First-principles data

Within HISS, chalcopyrite AlCuSe<sub>2</sub> is found to have a calculated largest eigenvalue gap in the neighborhood of the Fermi level of 2.923 eV and a calculated energy gap between occupied and unoccupied states of 2.923 eV. Experimentally, AlCuSe2 (I-42d) has a band gap of 2.65 eV (chalcopyrite, 110 K). cubic CuBC<sub>4</sub>N<sub>4</sub> [#215] was studied in r²SCAN-L, where its calculated largest eigenvalue gap in the neighborhood of the Fermi level equals 3.270 eV and its calculated energy gap between occupied and unoccupied states equals 3.270 eV. Within hybrid DFT (HSE06), a neutral missing fluorine atom (v<sub>F</sub>) (site 1 of 2) in tetragonal lithium tin fluoride Li<sub>2</sub>SnF<sub>6</sub> [#136] (36-site supercell) is found to have a calculated largest eigenvalue gap in the neighborhood of the Fermi level of 3.725 eV, a calculated energy gap between occupied and unoccupied states of 2.102 eV, a M<sub>tot</sub> per cell of 1 Bohr magnetons and a maximum spin magnetic moment on a single atom of 0.417 Bohr magnetons. Within HISS, a neutral F interstitial in Sc2InF7 [Cmmm] (30-atom cell) (remark: doubtful) is found to have a calculated largest eigenvalue gap in the neighborhood of the Fermi level of 2.768 eV. Te substituting for S (site 4 of 4) in In3GaS4 [Pm] (1 in 16) was studied in vdW-DF-cx, where its calculated largest eigenvalue gap in the neighborhood of the Fermi level equals 1.607 eV and its calculated energy gap between occupied and unoccupied states equals 1.607 eV. Within HISS, P substituting for C (next to 1 H) in ZnC4H2O4 [C2/c] (6.25% P) (remark: doubtful) is found to have a calculated largest eigenvalue gap in the neighborhood of the Fermi level of 2.963 eV. Within hybrid DFT (HSE06), In substituting for Pb (site 1 of 3) in Pb3Sn3Se2Te4 [Cm] (1 in 9) is found to have a calculated largest eigenvalue gap in the neighborhood of the Fermi level of 0.432 eV and a calculated energy gap between occupied and unoccupied states of 0.000 eV. palmierite-type V<sub>2</sub>Sr<sub>3</sub>O<sub>8</sub> was studied in hybrid DFT (HSE06), where its calculated largest eigenvalue gap in the neighborhood of the Fermi level equals 5.377 eV and its calculated energy gap between occupied and unoccupied states equals 5.377 eV. When V2Sr3O8 (R-3m) is measured, the band gap is 3.75 eV (powder, UV-vis diffuse reflectance).